Calculated properties

At the PBEsol level, Zn3Bi2 (Pn-3m) (remark: doubtful) shows a D(E) averaged from about 0.2 eV below to about 0.2 eV above EF of 0.290 states/eV per atom.
At the r²SCAN level, InAl2Bi3 (P3m1) shows a V/N of 35 Å³ per atom.
At the PBE level, GaBBi2 (P3m1) (-0.8% (0001) biaxial strain) shows an out-of-plane strain normal to (0001) of 0.466 %.
At the PBEsol level, Ga2SbBr (Cm) shows a calculated minimum direct band gap of 0.607 eV.
According to PBEsol, ordered Ga0.5Al0.5Sb (R3m) (-0.75% axial strain in the [0001] direction) has a mean strain normal to the load axis of 0.163 %.
According to EAM (force field), Fe3PdNi2 (C2/m) (+1% biaxial strain in the (001) plane) has an E(ε) − E(0) of 1.892 meV/atom and an average in-plane stress (σxx + σyy)/2 (tensile > 0) of 2.481 GPa.
At the MACE-MPA-0 (machine-learned potential) level, MnFe4Co2 (Fmm2) (+1.6% (001) biaxial strain) shows a V/N of 12 Å³ per atom.
At the revPBE level, NbMo2 (P-3m1) shows a D(E) averaged from about 0.2 eV below to about 0.2 eV above EF of 0.930 states/eV per atom and an average Fermi velocity of 5.468 10⁵ m/s.
According to PBE, GdPtHgCd (F-43m) (+0.8% axial strain in the [111] direction) has a net spin moment of 1.8 Bohr magnetons per atom.
At the MACE-MPA-0 (machine-learned potential) level, NaP (P4/mmm) shows a bulk elastic modulus of 42 GPa.
At the PBE level, beta1-Ni3Si shows a V/N of 11 Å³ per atom.
At the PBEsol level, ordered Zr0.25Hf0.75Si0.5Ge0.5 (Pmm2) shows a V/N of 18 Å³ per atom.
In experiments on unstrained MoSi2 (I4/mmm), the volume is 13.42 Å³/atom (diffraction). At the PET-OMAD-S (machine-learned potential) level, α-MoSi2 (-0.8% axial strain in the [110] direction) shows a V/N of 13 Å³ per atom.
At the PET-MAD-S 1.6 (machine-learned potential) level, MoNbAl4 (P2) shows a lowest optical-branch frequency at the BZ center (negative for an imaginary mode) of -93.12 1/cm.
At the PBEsol level, Cs2AgBiBr6 (P4/mmm) (33% unlike-species pairs, P4/mmm ordering) shows a calculated density of 4.891 g/cm3 and a nearest-neighbor distance averaged over all atoms of 2.978 Å.
At the PBEsol level, CdMnTe2 (I-42d) (remark: not the ground state) shows a V/N of 32 Å³ per atom.
At the PBE level, Co2NiSi6 (I4/mmm) (+2% biaxial strain in the (100) plane) shows a c lattice constant of 16.45 Å, a calculated density of 4.814 g/cm3, a nearest-neighbor distance averaged over all atoms of 2.324 Å, a shortest Ni–neighbor distance in the first coordination shell of 2.356 Å, a distance from Ni to its farthest first-shell neighbor of 2.377 Å and an out-of-plane strain normal to (100) of -1.651 %.
At the PET-OMat-S (machine-learned potential) level, NaBiTe2 (P3m1) shows a bulk elastic modulus of 15 GPa.
According to SevenNet-l3i5 (machine-learned potential), LuGa2AlO6 (Cm) has a bulk elastic modulus of 140 GPa.
According to WC, Y2Sc2GaN5 (R3m) has a calculated minimum direct band gap of 1.155 eV.
According to PBE+D3(BJ), VW2MoS8 (P-6m2) (same cell size and shape as NbW2MoS8) has a nearest-neighbor distance averaged over all atoms of 2.399 Å and a mean V-site bond distance (CN = 6) of 2.360 Å.
According to SevenNet-l3i5 (machine-learned potential), Al7P3As4 (C2) (-2% biaxial strain in the (001) plane) has an E(ε) − E(0) of 6.894 meV/atom and an average in-plane stress (σxx + σyy)/2 (tensile > 0) of -2.524 GPa.
At the PET-OMat-S (machine-learned potential) level, Al3Sn (I4/mmm) (remark: without LO-TO splitting) shows a highest phonon wavenumber at q = 0 (without LO–TO splitting) of 223 1/cm.
According to PBE, CdZn2In2O6 (R3m) (+1.6% (11-20) biaxial strain) has a me* of 0.11 m0.